Simulation summary

tetragonal Ba2Nb5O9 (space group P4/mmm) | r²SCAN+SOC | V/N 13.4 Å^3/atom [lab value: volume = 13.29 Å³/atom (diffraction)]
In2B2As3Sb (space group Fmm2) | GGA-PBEsol | V/N 21.3 Å^3/atom
monoclinic caesium uranyl chloride (space group C2/m), (001) in-plane biaxial strain of +2.25%, no out-of-plane cell relaxation | r²SCAN (remark: doubtful) | directionally averaged hole effective mass (harmonic mean) 5.958 m₀
hexagonal La3CuHfS7 (space group P63) | HSE (remark: doubtful: it relaxed to a cell whose proportions differ from the given one's by over 8%) | formation energy per atom -2.01 eV atom⁻¹